With PBE, we obtain for trigonal ordered HgS0.25Se0.25Te0.5 (P3m1) (uniaxially strained by +0.8% along [0001]) a volume of 33.0 Å³/atom.
With HSE06, we obtain for Cu3NbSe2S2 (Cmm2) a calculated smallest direct gap of 2.884 eV.
Calculations on a sheet of TlGaS2 (+1% in-plane biaxial strain) with PET-MAD-S 1.6 (machine-learned potential) (remark: without LO-TO splitting) yield a top optical phonon of 309 cm-1.
Calculations on trigonal NbWS3Te (P3m1) (-1.5% (0001) biaxial strain) with r2SCAN+rVV10 yield a density of states within about 0.2 eV of the Fermi level of 0.395 states/eV per atom.
With HSE06@PBE, we obtain for rhombohedral KAsSiO (R3m) a calculated band gap of 1.30 eV.
With PBEsol, we obtain for rhombohedral InGaZnO4 (R3m) (-1.2% (0001) biaxial strain) a calculated smallest direct gap of 1.155 eV. When unstrained InGaZnO4 (R-3m) is measured, the band gap is 3.5 eV (single crystal).
With rVV10, we obtain for 2H-WS2 (P63/mmc) (remark: without LO-TO splitting) a top optical phonon of 418 cm-1. Measurements on it find a highest zone-centre phonon of 438.3 cm⁻¹ (powder, 300 K, infrared reflectance).
With SevenNet-0 (machine-learned potential), we obtain for tetragonal Th2SbPTe2 (P-4m2) a lowest optical phonon at the zone centre (negative if imaginary) of -95.60 cm⁻¹.